Simulation summary

Within r2SCAN+D3(BJ)-ATM, TiMoCu2 in Imm2, orthorhombic is found to have an energy of formation of 0.18 eV per atom.

RhNiCuAl3 in P4mm, tetragonal was studied in GGA-PBEsol, where its energy of formation equals -0.66 eV per atom.

Within GGA-PBEsol, Cu2ZnSiS2Te2 in C2, monoclinic is found to have a hole mass (harmonic mean over directions) of 0.314 m_e, a shear modulus (Hill average) of 30.70 GPa, a Young's modulus (Hill average) of 80.70 GPa, a Poisson's ratio (Hill average) of 0.314 and a longitudinal speed of sound in a polycrystal of 4.649 km/s.

Within r²SCAN, FeB-type TiSi in Pnma, orthorhombic is found to have an electron-phonon coupling constant λ of 0.120 and an electrons' mean free path at 300 K of 15.70 nm.

Within PBEsol+DMFT, AuPd in I41/amd is found to have a largest lasting moment of a d shell in the paramagnet of 0.030 μB, a largest instantaneous moment of a d shell of 0.644 μB and a mass enhancement of the quasiparticles of 1.054.

SrV2O6 in C2/m was studied in HSE, where its theoretical band gap equals 4.00 eV.

Within r2SCAN+SOC, LaRuGe in P4/nmm is found to have a volume of 22.2 Å³ per atom.

Within BEEF-vdW, Mg4ZnS2Se3 in Imm2, orthorhombic is found to have a volume of 24.9 Å³ per atom.

Hf3ZrIn2C2 in P3m1, trigonal was studied in MS-B86bl (remark: doubtful: it includes the strain energy of another functional's geometry), where its energy of formation equals -0.78 eV per atom.

Within GGA-PBEsol, Zr3GeO8 in I-42m, tetragonal is found to have a volume of 10.9 Å³ per atom. Experimentally, Zr3GeO8 (I-42m) has a volume of 10.91 Å³/atom (diffraction).

Within PBEsol+D3(BJ), SrLiAs in P6_3/mmc, hexagonal is found to have a hole mass (harmonic mean over directions) of 0.190 m_e, a shear modulus (Hill average) of 40.60 GPa, a Young's modulus (Hill average) of 94.95 GPa, an elastic constant C11 of 112.6 GPa and an elastic constant C12 of 18.72 GPa.

MgLaCu2 in Fm-3m, cubic was studied in r2SCAN-L, where its density of states within about 0.2 eV of the Fermi level equals 0.867 states/eV per atom and its mean Fermi velocity equals 3.889 10⁵ m/s.

MgIn3Ga2O8 in Imm2, orthorhombic was studied in MACE-MPA-0 (machine-learned potential), where its transverse speed of sound in a polycrystal equals 3.042 km/s and its elastic Debye temperature equals 435.2 K.

Ga2AlB2N5 in Cm was studied in r²SCAN, where its mean distance from the N site to its first shell of neighbours equals 1.757 Å.

Within HSE, chalcopyrite AgAlTe2 ((110)-plane biaxial strain: -0.8%) is found to have a theoretical band gap of 2.09 eV. When unstrained AgAlTe2 (chalcopyrite, I-42d) is measured, the band gap is 2.35 eV.

FeSi in Pm-3m was studied in GGA-PBEsol, where its Poisson's ratio (Hill average) equals 0.294, its longitudinal speed of sound in a polycrystal equals 7.896 km/s, its transverse speed of sound in a polycrystal equals 4.263 km/s and its elastic Debye temperature equals 653.0 K. Experimentally, FeSi (P213) has a Debye temperature of 520 K.

corundum-type Ga2O3 ((10-10)-plane biaxial strain: +1%) was studied in GGA-PBEsol (remark: without LO-TO splitting), where its top optical phonon equals 659 cm⁻¹. In the lab, Ga2O3 (corundum, R-3c) shows a highest zone-centre phonon of 686.7 cm⁻¹ (film, Raman scattering).

Within GGA-PBEsol, VTa in Cmmm, orthorhombic is found to have a volume of 15.5 Å³ per atom.

SrLaAgSe3 in Cmcm, orthorhombic was studied in BEEF-vdW, where its hole mass (harmonic mean over directions) equals 0.733 m_e.

Within GGA-PBEsol, Mg4PdAg2 in R-3m, rhombohedral (remark: without LO-TO splitting) is found to have a top optical phonon of 266 cm⁻¹.

Within LDA, Y2TaNbO8 in P2, monoclinic is found to have a hole mass (harmonic mean over directions) of 1.793 m_e.

Lu3As2S in P-3m1, trigonal was studied in r²SCAN, where its density equals 9.012 g/cm³, its mean distance to the nearest neighbour equals 2.780 Å, its lattice constant a equals 3.955 Å, its lattice constant c equals 9.614 Å and its mean distance from the Lu site to its 6 nearest neighbours equals 2.790 Å.

Within GGA-PBEsol, LaAu2GeSi in I4mm, tetragonal is found to have a lowest optical phonon at the zone centre (negative if imaginary) of 44.99 cm⁻¹.

Within r2SCAN+D3(BJ), TeO3 in R-3c, rhombohedral is found to have a lowest optical phonon at the zone centre (negative if imaginary) of 228.1 cm⁻¹, a mean electronic relative permittivity of 4.515 and a long-wavelength refractive index (mean over directions) of 2.125.